How well do first-principles methods describe Tb2SiO4Se (Pbcm)?

Volume
- measured: 14.25 Å³/atom (153 K, diffraction)
- calculated, r2SCAN: 14.17 Å³/atom